Simulation summary

Q: What does HSE give for Mg3InGaO6 [R3m]?
A: The calculated least direct gap is 3.89 eV.

Q: What does r2SCAN+rVV10 give for Cs4RaU3O12 [Fmm2]?
A: The calculated least direct gap is 2.09 eV.

Task: estimate the HSE result for Ca3N2 [P-3m1].
Answer: calculated least direct gap 3.04 eV
In the lab, Ca3N2 (α, anti-bixbyite, Ia-3) shows a band gap of 1.55 eV.

Q: What does r²SCAN give for KMn4AsSe3 [I-4m2]?
A: The calculated least direct gap is 1.37 eV.

Task: estimate the r²SCAN result for LiZnGaO3 [P21/c].
Answer: calculated least direct gap 2.88 eV

Q: What does HSE give for Te8Se [C2]?
A: The calculated least direct gap is 0.76 eV.

Q: What does r²SCAN give for CuPSe4 [C2/c]?
A: The calculated least direct gap is 0.88 eV.

Task: estimate the HSE result for CaF2 [Fm-3m].
Answer: calculated least direct gap 9.72 eV
As measured, it has a smallest direct gap of 12.1 eV (far-UV reflectance).

Q: What does r2SCAN+D4 give for (AsCl4)(BrCl2) [P-421m]?
A: The calculated least direct gap is 1.52 eV.

Q: What does GGA-PBE give for CrWO4 [P-1]?
A: The calculated least direct gap is 0.40 eV.

Q: What does HSE give for PbHgF4 [I41/amd]?
A: The calculated least direct gap is 3.97 eV.

Q: What does r2SCAN+rVV10 give for NaAlGeO4 [P2/m]?
A: The calculated least direct gap is 4.43 eV.

Q: What does HSE give for chalcopyrite copper gallium telluride?
A: The calculated least direct gap is 1.39 eV.
In experiments on CuGaTe2 (I-42d), the band gap is 1.18 eV (chalcopyrite).

Task: estimate the HSE result for SmSF [P4/nmm] (remark: 4f levels left out).
Answer: calculated least direct gap 2.06 eV
Measurements on it find a band gap of 2.53 eV (optical absorption edge).

Task: estimate the HSE result for K2CaC4 [Pn-3m].
Answer: calculated least direct gap 4.61 eV

Q: What does GGA-PBE give for Ga2AlS3Cl3 [Pmn21]?
A: The calculated least direct gap is 3.24 eV.

Task: estimate the HSE result for LiSiON [Pca21].
Answer: calculated least direct gap 7.21 eV

Q: What does HSE give for BaIClF [I4/mmm]?
A: The calculated least direct gap is 2.39 eV.

Q: What does HSE give for CsK2CdI5 [I4/mcm]?
A: The calculated least direct gap is 3.68 eV.

Task: estimate the HSE result for elpasolite cesium sodium yttrium fluoride [Fm-3m].
Answer: calculated least direct gap 9.45 eV

Q: What does HSEsol give for BaCu2TiSe4 [Ama2]?
A: The calculated least direct gap is 2.06 eV and the density is 5.27 g/cm³.

Task: estimate the HSE result for NiCoO3 [R3].
Answer: calculated least direct gap 1.29 eV

Q: What does GGA-PBE give for CaHfF6 [Fm-3m]?
A: The calculated least direct gap is 7.38 eV.

Task: estimate the HSE result for SrCdO2 [Pmmm].
Answer: calculated least direct gap 2.48 eV, density 6.45 g/cm³ and energy above competing phases 32 meV/atom

Task: estimate the r²SCAN result for LiNbO3-type FeScO3 [R3c].
Answer: calculated least direct gap 2.16 eV

Q: What does r²SCAN give for Rb2NaIrO5 [Fmm2]?
A: The calculated least direct gap is 0.96 eV.

Q: What does HSE give for LiLu2CuTe4 [P3m1]?
A: The calculated least direct gap is 2.39 eV.

Task: estimate the r²SCAN result for Cs2KMnO4 [P21/m].
Answer: calculated least direct gap 2.15 eV

Q: What does HSE give for Cm3O3(BO3) [C2/m]?
A: The calculated least direct gap is 4.79 eV.

Task: estimate the HSE result for Ni2Mn3O8 [C2/m].
Answer: calculated least direct gap 3.27 eV and density 5.29 g/cm³

Q: What does r2SCAN+D4 give for (PBr4)(IBr2) [P-421m]?
A: The calculated least direct gap is 1.97 eV.

Task: estimate the HSE result for CsCd4P3 [P4/mmm].
Answer: calculated least direct gap 1.19 eV